Computed values

According to HSE06, tetragonal Hf₄CrN₄ (I4/m) has a maximum local spin moment of 2.726 μ_B.

Experiment gives unstrained MnN (theta-MnN, tetragonally distorted NaCl type, I4/mmm) an ordered moment of 3.3 μB (for Mn, 300 K, neutron powder diffraction). According to HSE12, tetragonal MnN (I4/mmm) (-1% (001) biaxial strain) has a maximum local spin moment of 3.635 μ_B.

At the r2SCAN+rVV10 level, monoclinic MnNiV₂O₇ (C2) (uniaxial strain ∥ [001]: -1.5%) (remark: not the ground state) shows a maximum local spin moment of 4.149 μ_B.

At the HSE06+D3(BJ) level, monoclinic Zr₂VS₄Te₂ (Cm) ([010], [001] shear strain component = +1.5%) shows a maximum local spin moment of 1.808 μ_B.

According to optB86b-vdW, Pb2NiO3F (P4/nmm) has a maximum local spin moment of 0.183 μ_B.

According to HSE06, Ba2FeTaO6 (Fm-3m) (spins 120° spiral) has a maximum local spin moment of 4.233 μ_B and an energy relative to the FM-initialized state of -7.682 meV per Fe atom.

According to N12, cubic Mn₂CoAl (F4̄3m) (+0.75% (110) biaxial strain) (remark: doubtful) has a maximum local spin moment of 2.158 μ_B, a strain energy of 1.538 meV/atom and a mean in-plane stress σ∥ (positive = tensile) of 3.130 GPa.

At the PBEsol level, tetragonal Cs₃MnO₄ (I4̄2m) shows a maximum local spin moment of 1.584 μ_B.

According to r2SCAN, Na2NiCrF7 (Imma) (-1% biaxial strain in the (001) plane) has a maximum local spin moment of 2.880 μ_B, a strain energy of 1.446 meV/atom and a mean in-plane stress σ∥ (positive = tensile) of -1.491 GPa.

According to HSE06+D3, α-oxygen (O) (relaxed from C2/m) has a maximum local spin moment of 0.831 μ_B.

According to HSE06, rhombohedral HfTaV₂O₆ (R3) (under 10 GPa pressure) has a maximum local spin moment of 2.450 μ_B.

According to HSE06, orthorhombic Ag₃VSe₄ (Imm2) has a maximum local spin moment of 1.013 μ_B.

At the HSE06 level, orthorhombic LuVPO (Pmma) shows a maximum local spin moment of 2.166 μ_B.

According to PBEsol, rhombohedral YMn₃Al₃GaO₁₂ (R3̄) (120° magnetic order) has a maximum local spin moment of 3.131 μ_B and an E − E(FM start) of -26.98 meV per Mn atom.

According to PBE+U, monoclinic NaMnHf₂F₁₁ (C2/m) has a maximum local spin moment of 4.690 μ_B.

According to WC, rhombohedral PrAlH₆ (R3̄m) has a maximum local spin moment of 1.954 μ_B.

According to r2SCAN, rhombohedral Mn₂CrGaO₆ (R3) has a maximum local spin moment of 4.241 μ_B and a median photon energy of the optical transitions of 0.920 eV.

At the B1WC level, rhombohedral CaReF₆ (R3̄) ([0001] axis strained by -2.4%, remaining dimensions unchanged) shows a maximum local spin moment of 2.599 μ_B and a median photon energy of the optical transitions of 13.06 eV.

According to PBEsol, orthorhombic La₂Mn₂O₅ (Pbam) ([001], [010] shear strain component = +3%) has a maximum local spin moment of 2.934 μ_B, a strain energy of 1.946 meV/atom and a τ_shear of 1.721 GPa.

At the HSE06 level, trigonal HgMnSeTe (P3m1) shows a maximum local spin moment of 4.562 μ_B.

Measurements on unstrained Sr2IrO4 (tetragonal layered perovskite, I41/acd) find an ordered moment of 0.208 μB (single crystal, for Ir, 4 K, single-crystal neutron diffraction). According to PBEsol, tetragonal Sr₂IrO₄ (P4/mmm) (-3% (100) biaxial strain) has a maximum local spin moment of 1.264 μ_B, a strain energy of 28.57 meV/atom and a mean in-plane stress σ∥ (positive = tensile) of -6.550 GPa.

Experimentally, TiMnO3 (R3c) has an ordered moment of 3.9 μB (for Mn, at 2 K, by neutron diffraction). At the rSCAN level, TiMnO3 (R3c) shows a maximum local spin moment of 4.107 μ_B.

At the HSE06 level, rhombohedral ScInGaNiO₆ (R3) shows a maximum local spin moment of 1.199 μ_B.

According to PBEsol+SOC, orthorhombic CrGeO₃ (Pmma) (alternating spin-up and spin-down (100) planes) has a maximum local spin moment of 3.464 μ_B and a magnitude of the largest atomic orbital magnetic moment of 0.029 μ_B.